Formula & Symmetry & Case & experiment & Method & Remark & Result \\
\hline
Cu2PbO2 & C2/c, No. 15 & -1.5% biaxial strain parallel to (001) & - & GGA-PBE & - & strain energy 1.934 meV per atom; ⟨σ∥⟩ (tension positive) -0.936 GPa \\
C3Si & P3m1 & +2.4% shear strain between [0001] and [1-100] & - & HSE06@PBE & - & calculated direct band gap 4.641 eV \\
TaVSe5 & I4mm, No. 107 & - & - & GGA-PBEsol & - & density ρ 4.107 g/cm³; mean distance to the closest neighbouring atom 2.333 angstrom; cell length a 6.576 angstrom; unit-cell parameter c 11.72 angstrom; average of the 2 shortest interatomic distances from the Se site 2.387 angstrom \\
Ti2WAl5 & Pmm2 & +2% biaxial strain in the (001) plane, other dimensions held & - & GGA-PBEsol & - & density of states N(E) averaged over approximately EF ± 0.2 eV 0.583 states/eV per atom; strain energy 9.938 meV per atom; ⟨σ∥⟩ (tension positive) 5.146 GPa \\
BiRuO3 & R3m, No. 160 & - & - & MACE-MPA-0 (machine-learned potential) & - & mean atomic volume 13 A^3/atom \\
SnCdO2 & P4mm, No. 99 & under 4.5 GPa pressure & - & CHGNet 0.3.0+D3(BJ) (machine-learned potential) & - & mean atomic volume 14 A^3/atom \\
TiTaRuAl & Pmmm, No. 47 & - & - & GGA-PBEsol & - & density of states N(E) averaged over approximately EF ± 0.2 eV 0.864 states/eV per atom; average Fermi velocity 3.848 10⁵ m/s; polarization-averaged intraband plasma energy 5.387 eV; product of resistivity and electron mean free path, averaged over directions 7.856 10⁻¹⁶ Ω m² \\
ordered Ba0.5Ca0.5FCl & P4mm, No. 99 & - & - & GW (G0W0 from LDA) & - & calculated bandgap energy 7.9 eV \\
InGa6As7 & R3m, No. 160 & +1.6% biaxial strain parallel to (11-20) & - & GGA-PBEsol & - & mean atomic volume 24 A^3/atom \\
SnMoTe4 & P2/m, No. 10 & - & - & DFT-LDA & - & bulk modulus B 44 GPa \\
BaSrTi2O6 & R3m & +1% biaxial strain in the (0001) plane & BaSrTi2O6 (alloy, Pm-3m): smallest direct gap 3.96 eV (film, optical transmittance) & PBEsol+U & - & calculated direct band gap 2.426 eV \\
Al3BP2As2 & Pmm2, No. 25 & - & - & GGA-PBEsol & doubtful & electron effective mass m* 0.36 m0 \\
HfWO4 & P21/c, No. 14 & uniaxial strain ∥ [010]: +0.5% & - & DFT-LDA & - & mean atomic volume 12 A^3/atom \\
Fe2Co2PtAu3 & P4mm, No. 99 & at the lattice parameters of Fe2Co2PtNi3 & - & GGA-PBE & - & mean distance to the closest neighbouring atom 2.441 angstrom; average of the 12 shortest interatomic distances from the Au site 2.625 angstrom \\
InS (indium(II) sulfide) & - & 2D form & - & rSCAN & - & electron effective mass m* 0.38 m0 \\
CoNi3Al8 & P4/mmm & - & - & r²SCAN & doubtful: it includes the strain energy of another functional's geometry & enthalpy of formation -0.4 eV/atom \\